Computed values

RhPS [Pmn2_1] by WC (remark: doubtful: it includes the strain energy of another functional's geometry) -> formation energy -0.78 eV/atom
LaBiS [P4/nmm], (001)-plane biaxial strain: -0.8% by LAK (remark: doubtful: the k-mesh, or the interpolation on it, may be too coarse) -> density of states within about 0.2 eV of the Fermi level 0.070 states/eV per atom
CoCr2Se4 [C2/m], +3% (001) biaxial strain, out-of-plane dimension fixed by vdW-DF-C09 -> density of states within about 0.2 eV of the Fermi level 0.424 states/eV per atom, spin polarisation near the Fermi level 68.61 %, largest spin moment on one atom 3.132 μB
Eu2Zn2SiGe [P-6m2] by DFT-PBEsol -> net magnetic moment 2.33 μB/atom
NbW2Al [I4/mmm] by PET-OMat-S (machine-learned potential) -> volume 16.3 Å³/atom
Al5AsSb4 [I-4] by DFT-PBEsol -> bulk modulus 57 GPa
Cd4S3Te [Cmmm] by DFT-PBEsol -> bulk modulus 74 GPa
C14 TiCr2 [P63/mmc], -2% biaxial strain in the (0001) plane by WC -> calculated band gap 0.00 eV
Y3Ni3Mg2N2 [R-3m] by DFT-r2SCAN -> volume 16.8 Å³/atom
Ni3AuCu2Sn2 [Amm2], uniaxial [001] strain of +2% by DFT-PBEsol -> calculated band gap 0.00 eV
Ba6SiGeO2 [I-42m], -3% uniaxial strain along [110] by mBEEF -> energy relative to the unstrained cell 6.022 meV/atom, uniaxial stress, positive in tension -1.893 GPa
Ag2LiSbSe4 [I-42m] by HSEsol -> mean electron effective mass 0.16 m_e
CsGeSbCl6 [P312] by r2SCAN+D3(BJ) (remark: doubtful: it includes the strain energy of another functional's geometry) -> formation energy -1.28 eV/atom
cadmium titanate [Pmc2_1] by DFT (LDA) -> volume 10.7 Å³/atom; vs experiment: CdTiO3 (Pna21): volume = 11.03 Å³/atom (diffraction)
Cu6Ge [R-3m], P = 2 GPa by DFT-r2SCAN -> density of states within about 0.2 eV of the Fermi level 0.272 states/eV per atom
Sc6C2N [C2/m] by PET-OMat-S (machine-learned potential) -> bulk modulus 82 GPa
HfMn2P2 [I4/mmm] by LDA (VWN) -> density of states within about 0.2 eV of the Fermi level 0.713 states/eV per atom
TiCoPtAl [I-4m2] by DFT-PBEsol -> calculated band gap 0.00 eV
InAlS2 [C2/c] by SevenNet-l3i5 (machine-learned potential) (remark: doubtful: it relaxed to a cell whose proportions differ from the given one's by over 8%) -> volume 26.0 Å³/atom
Rb2TiClBr5 [I4mm] by vdW-DF (remark: doubtful) -> hole mass (harmonic mean over directions) 1.330 m_e
UAu2 [P6/mmm] by DFT-HSE06 (remark: not the ground state; doubtful: it relaxed to a cell whose proportions differ from the given one's by over 8%) -> volume 21.2 Å³/atom; vs experiment: volume = 20.31 Å³/atom (diffraction)
diyttrium carbide electride, +3.6% shear, axes [0001] and [11-20] by DFT-PBEsol -> calculated band gap 0.00 eV; vs experiment: unstrained Y2C (R-3m): band gap = 0 eV (metallic, no gap)
Pd4NiCuSn2 [Pmmm] by HISS (remark: without LO-TO splitting) -> highest zone-center phonon frequency 220 cm-1
RbKC2O2 [Cmcm], uniaxial [010] strain of -1.5% by DFT-HSE06 -> longest distance from O to its first shell of neighbours 1.296 Å, mean transverse strain 0.241 %
ReNCl [P4/nmm] by DFT-PBEsol -> formation energy 0.26 eV/atom
Mg2RuAl [P6_3/mmc] by PET-OMAD-S (machine-learned potential) -> formation energy -0.19 eV/atom
YAuTe2 [R-3m] by DFT-HSE06 -> calculated smallest direct gap 1.511 eV
InGaAl8As4Bi6 [Pm] by PET-MAD-S 1.6 (machine-learned potential) -> bulk modulus 50 GPa
Li4NpO5 [I4/m] by BEEF-vdW -> bulk modulus 81 GPa
CrPt2In [P4/mmm], (001)-plane biaxial strain: -2.4% by PBEsol+DMFT -> largest lasting moment of a d shell in the paramagnet 4.180 μB, largest instantaneous moment of a d shell 4.290 μB
SnB2ZrO6 [R-3] by DFT-r2SCAN -> volume 12.2 Å³/atom
Rb2TeCl4Br2 [I4/mmm] by DFT (LDA) -> hole mass (harmonic mean over directions) 1.470 m_e